Ag2BiO3 (Pnn2), Au_Ag defect (3-fold site), 1 in 8; GW (G0W0@PBE) (remark: doubtful); theoretical widest band gap in the vicinity of the Fermi level 1.183 eV; vs measured: undoped Ag2BiO3 (orthorhombic Pnn2): band gap 1.25 eV (ceramic, spectroscopic ellipsometry)
Ga-III (I4/mmm); HSE06 hybrid DFT; near-Fermi-level density of states (DOS, window half-width ≈ 0.2 eV) 0.317 states/eV per atom; mean carrier speed at the Fermi energy 19.46 10⁵ m/s
Cd4SiSe6 (Cc), Sb_Si defect, 1 in 4; HSE06 hybrid DFT; theoretical widest band gap in the vicinity of the Fermi level 0.408 eV; theoretical energy gap between occupied and unoccupied states 0.000 eV; vs measured: undoped Cd4SiSe6 (Cc): band gap 1.74 eV (single crystal, direct, photocurrent quantum yield spectra)
Sr5BiAs2 (I4/mcm), V_Sr⁰ defect (4-fold site), 32-atom cell, from the pure elements; r2SCAN meta-GGA; energy of formation 1.47 eV
MgSn3O4 (C2/m), two-dimensional crystal, 2 layers; rVV10; cleavage energy E_cl 0.44 J/m^2
BaMoSbO6 (P312); HSE06 hybrid DFT (remark: doubtful: it includes the strain energy of another functional's geometry); formation energy -2.01 eV per atom
TaMoN (P4/nmm), Sb substituting for Mo, 25% Sb; MN12-L; near-Fermi-level density of states (DOS, window half-width ≈ 0.4 eV) 0.347 states/eV per atom
Ta3MoN2 (P3m1); AM05; near-Fermi-level density of states (DOS, window half-width ≈ 0.4 eV) 0.512 states/eV per atom
Fe2Co(11-20) surface (P-3m1), 7.9 Å film; r2SCAN meta-GGA; near-Fermi-level density of states (DOS, window half-width ≈ 0.2 eV) 0.536 states/eV per atom; spin polarization near E_F -51.67 %; largest atomic spin magnetic moment 3.050 μ_B
In2AlP2As (P3m1), neutral Al-on-In antisite (site 3 of 4), 48-atom cell; r2SCAN meta-GGA; mean outward displacement of first-shell atoms from the defect site -0.137 angstrom; max. displacement of host atoms 0.152 angstrom
SbVS4 (P2/m), two-dimensional crystal, 2 layers; r²SCAN+D3(BJ); average nearest-neighbor distance 2.388 angstrom; thickness between the outermost atoms 8.675 angstrom; average layer spacing d_avg 5.810 angstrom
NbPtB (Cmcm), P substituting for B, 1 in 10; DFT (PBEsol); near-Fermi-level density of states (DOS, window half-width ≈ 0.4 eV) 0.412 states/eV per atom